First-principles data

Task: estimate the DFT (r2SCAN) result for V2Pd2C in R-3m.
Answer: volume per atom 12.4 A^3/atom

Task: estimate the DFT (r2SCAN) result for Ti10Nb4Ga in C2/m.
Answer: volume per atom 17.4 A^3/atom

Task: estimate the DFT (r2SCAN) result for Y3AgAl in Cmcm.
Answer: volume per atom 26.1 A^3/atom

Q: What does DFT (r2SCAN) give for EuZnB5O10 in P21/c?
A: The volume per atom is 9.1 A^3/atom.
As measured, it has a volume of 9.04 Å³/atom (293 K, diffraction).

Task: estimate the DFT (r2SCAN) result for BaAg2SnGe in P4/nmm.
Answer: volume per atom 24.8 A^3/atom

Q: What does r2SCAN+rVV10 give for Na3LaHo2Se6 in C2/m?
A: The volume per atom is 25.9 A^3/atom.

Q: What does r2SCAN+rVV10 give for C6H8FNO2 in P41?
A: The volume per atom is 8.0 A^3/atom.
In experiments on it, the volume is 8.45 Å³/atom (150 K, diffraction).

Task: estimate the r2SCAN+rVV10 result for Rb3AuSe2 in R-3c.
Answer: volume per atom 38.1 A^3/atom

Q: What does r2SCAN+rVV10 give for Li3LuI6 in C2?
A: The volume per atom is 32.3 A^3/atom.

Task: estimate the DFT (r2SCAN) result for YRh3Si2 in Imma.
Answer: volume per atom 15.7 A^3/atom

Task: estimate the r2SCAN+rVV10 result for TlMgAsI6 in P312.
Answer: volume per atom 39.3 A^3/atom

Q: What does r2SCAN+rVV10 give for Rb2CdPH in P21/m?
A: The volume per atom is 28.6 A^3/atom.

Q: What does DFT (r2SCAN) give for Ca5Ge2P in Pbam?
A: The volume per atom is 27.9 A^3/atom.

Task: estimate the DFT (r2SCAN) result for K2CdO2 in Pbcn.
Answer: volume per atom 19.1 A^3/atom
In the lab, it shows a volume of 19.20 Å³/atom (diffraction).

Q: What does DFT (r2SCAN) give for Nb3Mo4Cr in P4/mmm?
A: The volume per atom is 15.9 A^3/atom.

Task: estimate the r2SCAN+rVV10 result for Ba3Ge2P4 in C2/c.
Answer: volume per atom 28.5 A^3/atom